First-principles data

| compound | space group | system | functional | electron work function [eV] | measured |
|---|---|---|---|---|---|
| Zr7Pt10 | Cmce | (310) face | r²SCAN | 3.98 | - |
| Zr2Mn3Ir | R-3m | (21-31) face | r²SCAN | 3.62 | - |
| Sc3Cu4Ga4 | Immm | (114) face | r²SCAN | 4.17 | - |
| SrAl4 | I4/mmm | (100) surface | r²SCAN+rVV10 | 3.72 | SrAl4 (body-centred tetragonal, I4/mmm): work function 3.05 eV (film, (001) face, UPS secondary electron cutoff) |
| TiIrSn | F-43m | (100) face | r²SCAN | 4.19 | - |
| MgPtIn | F-43m | (110) surface | r²SCAN+rVV10 | 4.11 | - |
| Tl2Cu2SnTe4 | Ibam | (112) surface | r²SCAN+rVV10 | 4.74 | - |
| Ti3WC4 | R-3m | (01-18) face | r²SCAN+rVV10 | 4.02 | - |
| Sc5Ni4Ge6 | Immm | (013) face, spin-paired calculation | r²SCAN+rVV10 | 3.76 | - |
| Hf2Mo2C3 | C2/m | (201) face | r²SCAN | 3.89 | - |
| YNiGa | Pnma | (201) face, spin-paired calculation | r²SCAN+rVV10 | 3.57 | - |
| Pd6Pt3Ga | P2_1/m | (31-1) face | r²SCAN | 5.23 | - |
| Ca3CuSi2 | Pnma | (102) face | r²SCAN+rVV10 | 2.87 | - |
| WAlSi | P3212 | (2-1-11) surface | DFT-LDA | 4.74 | - |
| PdAu2Se | Cmcm | (001) face | RPBE | 4.89 | - |
| Hf2Be2Tl | P4/mbm | (100) face | r²SCAN | 3.64 | - |
| Fe3Al2Si4 | Cmcm | (114) face, spin-paired calculation | r²SCAN | 4.71 | - |
| Y3CuGe3 | C2/m | (20-1) face | r²SCAN | 2.75 | - |
| Ni2Rh3 | C2/m | (11-2) surface | r²SCAN | 4.96 | - |
| ZrOsGe | P-62m | (20-21) surface | r²SCAN | 4.23 | - |
| Y2Hf2N3 | C2/m | (001) face | r²SCAN | 3.75 | - |
| TiBe2 | P6/mmm | (10-12) surface | r²SCAN+rVV10 | 3.99 | - |
| MnFeCo2 | Fm-3m | (110) face | r²SCAN | 4.71 | - |
| NaTlBi4 | Cmcm | (001) face | r²SCAN+rVV10 | 3.84 | - |
| VNi2Ir | I-4m2 | (111) face, spin-paired calculation | r²SCAN | 4.62 | - |
| Ta3Ge2 | P4/mbm | (221) face | GGA-PBEsol | 4.36 | - |
| Sc6NiSb2 | P-62m | (10-10) face | r²SCAN | 3.58 | - |
| Ba9In4 | I4/m | (001) surface | r²SCAN | 2.54 | - |
| rock-salt mercury polonide | - | (311) face | r²SCAN | 4.65 | - |
| HfAu3 | Pmmn | (011) face | r²SCAN+rVV10 | 5.01 | - |
| Co2AlGe | Fm-3m | (211) face | r²SCAN | 4.48 | - |
| Ti2NbPd | P4/mmm | (001) face | r²SCAN | 4.04 | - |